Simulation summary

We ran DFT-PBEsol on NiAcGe (P4/nmm) and found that its atomic volume is 22 Å3/atom.

When a chalcopyrite lithium aluminum ditelluride(1 0 1) slab is calculated with DFT-r2SCAN, the specific surface energy is 0.4 J m⁻².

When Cu2WO4 (C2/c) is calculated with DFT-HSE06, the computed energy band gap is 2.9 eV. Experimentally, Cu2WO4 (P1) has a band gap of 1.97 eV (powder, diffuse reflectance).

When a paraelectric barium monoaluminate(10-10) slab is calculated with r2SCAN+rVV10, the specific surface energy is 1.5 J m⁻².

We ran DFT-r2SCAN on Li3Pd2H3 (Pmmm) and found that its formation energy is -0.4 eV per atom.

We ran r2SCAN+rVV10 on a copper interstitial defect in TiInSc7Mg2Te14Se2 (R3m) (remark: in a cell of 27 atoms) and found that its change in cell volume induced by one extra copper atom is -5.4 Å³.

When the (31-1) surface of Y3TaN4 (C2/m) is calculated with DFT-r2SCAN (remark: on (31−1), N next to Y, H to N), the r2SCAN dissociative adsorption energy of NH3 (adjacent fragments) is -0.85 eV.

When SnIr18Ti17 (P4/mmm) is calculated with DFT-r2SCAN, the net spin moment is 0.0 μB per atom.